Simulation summary

* manganese iridium silicide Mn4Ir7Si6 (Im-3m): r2SCAN meta-GGA average volume per atom 14.4 Å^3/atom
* ScHf3P4 (Pm-3m): r2SCAN+rVV10 average volume per atom 17.8 Å^3/atom
* AuC18Si17Ta36 (P-6m2): r2SCAN meta-GGA average volume per atom 13.8 Å^3/atom
* RbInO2 (R-3m): r2SCAN+rVV10 average volume per atom 15.3 Å^3/atom
* potassium gallium aluminum telluride K2GaAlTe4 (I-42m): r2SCAN+rVV10 average volume per atom 31.8 Å^3/atom
* Ba5BiGe5KO21Zn3 (P21): r2SCAN+U average volume per atom 16.6 Å^3/atom
* KLi3Si4O10 (C2/m): r2SCAN+rVV10 average volume per atom 12.7 Å^3/atom
* Ba3HfS3Se4Sn (P63): r2SCAN+rVV10 average volume per atom 30.9 Å^3/atom
* Cu3Au-type MnPt3: r2SCAN meta-GGA average volume per atom 14.9 Å^3/atom [measured: volume 14.83 Å³/atom (diffraction)]
* scandium hafnium nitride Sc4Hf3N8 (R-3m): r2SCAN meta-GGA average volume per atom 12.1 Å^3/atom
* galenobismutite (Bi2PbS4): r2SCAN+rVV10 average volume per atom 24.9 Å^3/atom [measured: volume 24.86 Å³/atom (diffraction)]
* calcium hafnium sulfide CaHf7S12 (C2/m): r2SCAN meta-GGA average volume per atom 21.2 Å^3/atom
* BiSc(BO3)2 (R-3): r2SCAN meta-GGA average volume per atom 11.4 Å^3/atom
* BrPS2Zn4 (I-42m): HSE06 hybrid DFT average volume per atom 21.7 Å^3/atom
* AsBO3 (P-3): r2SCAN+rVV10 average volume per atom 13.9 Å^3/atom
* hafnium ruthenium oxide Hf15RuO32 (P1), no spin: r2SCAN meta-GGA average volume per atom 11.4 Å^3/atom
* CHf23N16O23U (Pm): r2SCANh average volume per atom 14.0 Å^3/atom
* CuLa2LiO2Se2 (P4/nmm): r2SCAN meta-GGA average volume per atom 18.6 Å^3/atom
* iron platinum boride Fe3PtB2 (P-1): r2SCAN meta-GGA average volume per atom 10.2 Å^3/atom
* N4Pa3Sb (P4/mmm): r2SCAN meta-GGA average volume per atom 17.0 Å^3/atom
* uranium germanide U5Ge3 (I4/mcm): r2SCAN meta-GGA average volume per atom 23.9 Å^3/atom [measured: U5Ge3 (P63/mcm): volume 23.05 Å³/atom (diffraction)]
* Ag15CuNbO48Ta15 (P1): r2SCANh average volume per atom 12.0 Å^3/atom
* HfZrCN (P4/mmm): r2SCAN meta-GGA average volume per atom 12.3 Å^3/atom
* HfZr3Pd2 (P4mm): r2SCAN meta-GGA average volume per atom 19.9 Å^3/atom
* beta-O2Re: r2SCAN meta-GGA average volume per atom 10.4 Å^3/atom [measured: volume 10.41 Å³/atom (diffraction)]
* silver indium zirconium fluoride AgInZrF8 (Cc): r2SCAN meta-GGA average volume per atom 13.6 Å^3/atom
* La3Ni intermetallic (Cmcm), no spin: r2SCAN meta-GGA average volume per atom 30.3 Å^3/atom
* TiAu2 (I4/mmm): r2SCAN meta-GGA average volume per atom 16.9 Å^3/atom [measured: volume 16.74 Å³/atom (diffraction)]
* MnCoAs2 (P-6m2): r2SCAN meta-GGA average volume per atom 15.6 Å^3/atom
* CuPd(HCO3)(NO3)3 (P21): r2SCAN+U+rVV10 average volume per atom 12.4 Å^3/atom
* AgGa11O12F12 (C2): r2SCAN meta-GGA average volume per atom 10.9 Å^3/atom
* PdTl2 intermetallic (I4/mcm): r2SCAN meta-GGA average volume per atom 22.5 Å^3/atom [measured: volume 21.58 Å³/atom (diffraction)]